Computed values

Task: estimate the r²SCAN result for rock-salt HfC [Fm-3m] (+1.5% uniaxial strain along [001]) (remark: without LO-TO splitting).
Answer: highest zone-center phonon frequency 428 cm-1

Experiment gives unstrained PtS2 (Cd(OH)2 type, P-3m1) a = 3.543, c = 5.039 Å (293 K, X-ray powder diffraction). Experiment gives unstrained PtS2 (P-3m1) a density of 7.66 g/cm³ (298 K).
Q: What does PBE+D3(BJ) give for platinum disulfide (PtS<sub>2</sub>) [P-3m1] (-0.8% [1-100] uniaxial strain)?
A: The lattice constant a is 3.560 Å, the lattice constant c is 4.691 Å, the density is 8.318 g/cm³, the mean distance to the nearest neighbour is 2.386 Å, the shortest distance from Pt to its first shell of neighbours is 2.386 Å and the longest distance from Pt to its first shell of neighbours is 2.392 Å.

Task: estimate the GGA-PBE result for CsCl-type SiRu.
Answer: volume 12.7 Å³/atom

Q: What does PET-OMat-S (machine-learned potential) give for Al2 N1 P1 [P3m1]?
A: The elastic constant C44 is 52.54 GPa, the Poisson's ratio (Hill average) is 0.281, the Vickers hardness (empirical estimate) is 8.803 GPa, the longitudinal speed of sound in a polycrystal is 8.432 km/s, the transverse speed of sound in a polycrystal is 4.652 km/s and the elastic Debye temperature is 622.4 K.

Measurements on unstrained Cs2MnS2 (Ibam) find a volume of 33.54 Å³/atom (diffraction).
Q: What does GGA-PBE give for the cesium manganese sulfide Cs<sub>2</sub>MnS<sub>2</sub> [Ibam] (+1% [001] uniaxial strain)?
A: The volume is 34.1 Å³/atom.

Task: estimate the r²SCAN result for the strontium platinum oxide Sr<sub>4</sub>PtO<sub>6</sub> [R-3c] (remark: doubtful: it includes the strain energy of another functional's geometry).
Answer: formation energy -2.52 eV/atom

Task: estimate the Vashishta (force field) result for α-quartz silica.
Answer: lowest optical phonon at the zone centre (negative if imaginary) 114.1 cm⁻¹

Q: What does r²SCAN give for the titanium tungsten carbide Ti<sub>3</sub>W<sub>3</sub>C<sub>5</sub> [Cm] (remark: doubtful: it includes the strain energy of another functional's geometry)?
A: The formation energy is -0.59 eV/atom.